Calculated properties

compound	symmetry	case	theory	remark	result	experimental value
Ni3SeS	R32, rhombohedral	superlattice period 2 + 2	PBE	doubtful: it includes the strain energy of another functional's geometry	E_f -0.28 eV/atom	-
EuGe2	P6/mmm, hexagonal	-	PW91	-	largest atomic spin magnetic moment 7.000 μB	-
Zr2AlAsTe2	P-4m2, tetragonal	-	PBE	-	V/N 22.9 Å3/atom	-
HfZrCN	C2/m	1 + 1 superlattice	PET-OMAD-S (machine-learned potential)	-	V/N 12.0 Å3/atom	-
In2GaAlAs2P2	Pmm2, orthorhombic	superlattice period 2 + 2	LDA	-	V/N 23.5 Å3/atom	-
Sn2SSe	Pmn21	-	LDA	-	V/N 24.4 Å3/atom	-
In2GaAlSb2As2	P1, triclinic	superlattice period 2 + 2	PBE	-	D_calc 5.026 g/cm3; mean distance to the closest neighbouring atom 2.603 Å; lattice constant a 7.200 Å; b-axis length 7.540 Å; lattice constant c 8.760 Å; average nearest-neighbor distance around As (CN = 4) 2.605 Å	-
TaMoSe2S2	P3m1	4 + 4 superlattice	optB88-vdW	-	DOS within ~0.4 eV of EF 0.371 states/eV per atom	-
1T-TiSe2	P-3m1, trigonal	-	SCAN	doubtful	DOS within ~0.4 eV of EF 0.236 states/eV per atom	-
hexagonal GaN	-	-	PBE	-	calculated Eg 1.71 eV	band gap 3.4 eV (wurtzite, optical)
BiSbSe2Te	-	sheet	HSE06	doubtful	electron affinity (EA) 4.67 eV	-
MgCdHg4Se6	C2	2 + 2 superlattice	PBEsol	-	average nearest-neighbor distance around Cd (CN = 4) 2.682 Å; average nearest-neighbor distance around Mg (CN = 4) 2.643 Å	-